At the r²SCAN level, a dilute Br dopant in HfNb<sub>5</sub>C<sub>6</sub> (C2/m, No. 12) shows a ΔH<sub>sol</sub>(Br on C site) of 3.75 eV, an enthalpy of solution of Br substituting for C at the solubility limit of 5.19 eV and a relaxation volume of Br on the C site of 16.7 Å^3. At the r2SCAN+rVV10 level, a (310)-oriented Mg<sub>2</sub>GeO<sub>4</sub> surface (Fd-3m, No. 227) shows a surface energy per unit area of 2.21 J m⁻². According to a hybrid's calculation of manganese's light (HSE06 ΔSCF on r2SCAN+U's structure, scaled to measurement), double perovskite Ca<sub>2</sub>AlTaO<sub>6</sub> (ion: Mn2+, site: Ca) has a luminescence energy of divalent manganese of 2.028 eV. At the r²SCAN level, Nd<sub>2</sub>Rh<sub>4</sub>In<sub>3</sub> (C2/m, No. 12) shows a calculated density of 9.49 g/cm^3, a signed distance to the hull of all other phases (positive above) of 84 meV atom⁻¹ and a Fermi-level density of states of 0.42 per eV per atom.